Experiment gives unstrained Cs2O (R-3m) a smallest direct gap of 2.2 eV (powder, 4.2 K, optical absorption). When Cs2O [R-3m] (+4.5% shear strain between [0001] and [1-100]) is calculated with PBE0@PBE, the computed min. direct gap is 3.043 eV.
When tetragonal InAu2Zr2 [P4/mbm] is calculated with PBE, the V/N is 20.9 Å³ per atom.
In the lab, GaP (F-43m) shows a Knoop hardness of 950 kgf/mm² (zinc-blende), a longitudinal speed of sound of 6.32 km/s (298 K), a transverse speed of sound of 3.75 km/s and a Debye temperature of 450 K (zincblende, 0 K). When zinc-blende gallium phosphide is calculated with PET-OMat-S+D3(BJ) (machine-learned potential), the calculated Vickers hardness (empirical relation) is 7.732 GPa, the longitudinal sound velocity vl (polycrystalline) is 6.024 km s⁻¹, the transverse acoustic velocity vT in polycrystalline form is 3.515 km s⁻¹ and the θD from elastic constants is 426.4 K.
When Li2FeCoP2 [P-4m2] (+1% biaxial strain in the (001) plane) is calculated with PBEsol (remark: doubtful: the average over energy may be far from the value at the Fermi level itself, and can even change the other way), the D(E) averaged from about 0.2 eV below to about 0.2 eV above EF is 0.245 states/eV per atom.
When B4P2AsSb [Pmm2] (+2% uniaxial strain along [001]) is calculated with LDA, the V/N is 13.3 Å³ per atom.
Measurements on YAlO3 (orthorhombic, Pnma) find a static permittivity of 16 (at 1 MHz). When rhombohedral YAlO3 (yttrium orthoaluminate) [R-3c] is calculated with PBEsol, the low-frequency dielectric constant is 56.5.
We ran PBE on trigonal Na3ClI2 [P-3m1] ((0001) in-plane biaxial strain of +3%) and found that its strain component in the direction normal to (0001) is -2.527 %.
When hexagonal MoTiN2 [P-6m2] (uniaxially strained by -2.4% along [1-100]) is calculated with PBE, the cell parameter a is 2.847 angstrom, the c is 5.440 angstrom, the volumetric mass density is 7.357 g cm⁻³, the mean NN distance is 2.125 angstrom, the shortest center-to-vertex distance in the N coordination polyhedron is 2.117 angstrom and the largest N–ligand distance in the first coordination shell is 2.157 angstrom.
We ran PBE on cubic AlCuBe4 [F-43m] ((110) in-plane biaxial strain of -3%) and found that its V/N is 9.2 Å³ per atom.
When monoclinic Ru5Mo [Cm] is calculated with PET-OMat-S (machine-learned potential), the V/N is 14.1 Å³ per atom.
We ran AM05 on BiVSe4 [P-6m2] and found that its D(E) averaged from about 0.2 eV below to about 0.2 eV above EF is 0.575 states/eV per atom, its spin polarisation of the electronic states near the Fermi level is -20.97 % and its maximum site-projected spin moment is 0.961 μ_B.
We ran PBE on PtNiGe [P63/mmc] (at 10 GPa) and found that its D(EF) is 0.628 states/eV per atom.
We ran LDA on tetragonal ScTaO4 (scandium tantalate) [P-4m2] and found that its reciprocal of the direction-averaged inverse hole effective mass is 1.150 m0.
When rhombohedral ZnTi [R-3m] is calculated with r2SCAN (remark: doubtful: it includes the strain energy of another functional's geometry), the energy relative to the CsCl-type phase is 201.7 meV atom⁻¹.
Experimentally, SnO (P4/nmm) at ambient pressure has a smallest direct gap of 2.5 eV. We ran LDA on orthorhombic SnO (tin monoxide) [Pmn21] (at p = 2 GPa) and found that its computed min. direct gap is 1.789 eV.
We ran LDA on hexagonal VInP2Br2 [P-6m2] (uniaxially strained by -2% along [1-100]) and found that its D(E) averaged from about 0.2 eV below to about 0.2 eV above EF is 0.533 states/eV per atom, its E(ε) − E(0) is 1.565 meV atom⁻¹ and its uniaxial stress σ (positive in tension) is -1.141 GPa.
Measurements on SrHfO3 (Pnma) find a band gap of 6.1 eV (film, spectroscopic ellipsometry). We ran PBE on cubic strontium hafnate and found that its computed min. direct gap is 4.038 eV.
We ran PBE on orthorhombic ordered Ta0.5Nb0.5P [Imm2] and found that its cell parameter a is 3.333 angstrom, its b is 3.347 angstrom, its c is 11.43 angstrom, its volumetric mass density is 8.750 g cm⁻³ and its mean NN distance is 2.536 angstrom.
When In4GaP2As3 [Imm2] (+1% biaxial strain in the (100) plane) is calculated with PBE, the E(ε) − E(0) is 1.828 meV atom⁻¹ and the average in-plane stress (tensile positive) is 1.100 GPa.
When tetragonal AlTlAs2 [P4/mmm] is calculated with PET-MAD-S 1.6 (machine-learned potential), the ΔHf is 0.06 eV atom⁻¹.
When trigonal AlGa2PAs2 [P3m1] ((0001) in-plane biaxial strain of +0.5%) is calculated with GW (G₀W₀@PBE), the computed bandgap energy is 1.42 eV.
We ran PET-OMat-S+D3(BJ) (machine-learned potential) on trigonal AlGa2N3 [P3m1] ((0001) in-plane biaxial strain of +1.5%) and found that its E(ε) − E(0) is 6.608 meV atom⁻¹ and its average in-plane stress (tensile positive) is 6.152 GPa.
When monoclinic Ga4InAlAs6 [Cm] (+3.6% equibiaxial strain in (001), other strain components zero) is calculated with PBEsol (remark: without LO-TO splitting), the highest phonon wavenumber at q = 0 (without LO–TO splitting) is 324 cm-1.
We ran MACE-MPA-0 (machine-learned potential) on orthorhombic HfGeSi2O8 [Cmm2] and found that its G_Hill is 150.7 GPa and its Hill-averaged Young's modulus is 374.1 GPa.
When InGa3Al2N6 [Cm] (+1% biaxial strain in the (001) plane) is calculated with PBE, the cell parameter a is 12.09 angstrom, the b is 3.272 angstrom, the c is 7.663 angstrom, the volumetric mass density is 5.247 g cm⁻³, the mean NN distance is 1.948 angstrom and the shortest center-to-vertex distance in the Ga coordination polyhedron is 1.939 angstrom.
Experiment gives unstrained AgCrS2 (R3m) a volume of 17.93 Å³/atom (4 K, diffraction). When rhombohedral AgCrS2 (silver chromium disulfide) [R3m] (uniaxially strained by -2% along [0001]) is calculated with PET-OMat-S (machine-learned potential), the V/N is 18.4 Å³ per atom.
When trigonal InCuAgPd3 [P3m1] is calculated with MACE-MPA-0 (machine-learned potential) (remark: without LO-TO splitting), the highest phonon wavenumber at q = 0 (without LO–TO splitting) is 181 cm-1.
When Ag2TaSbO6 [R-3] is calculated with PW91, the computed min. direct gap is 1.736 eV.
We ran PBE on a sheet of HfZrSe4 (+3% biaxial strain in its plane) and found that its computed bandgap energy is 0.76 eV.
Experimentally, TaC (Fm-3m) has a volume of 11.04 Å³/atom (diffraction). When hexagonal TaC (tantalum carbide) [P63mc] is calculated with PBEsol, the V/N is 13.8 Å³ per atom.
When tetragonal PbLi4Se2I2 [P4/mmm] is calculated with PBEsol, the volumetric mass density is 4.430 g cm⁻³, the mean NN distance is 2.659 angstrom, the cell parameter a is 4.637 angstrom, the c is 11.28 angstrom and the average Pb-site bond length (6 nearest neighbors) is 3.167 angstrom.
When cubic ordered AlSb0.75As0.25 [P-43m] is calculated with PBE+SOC, the electron band mass is 0.17 m0.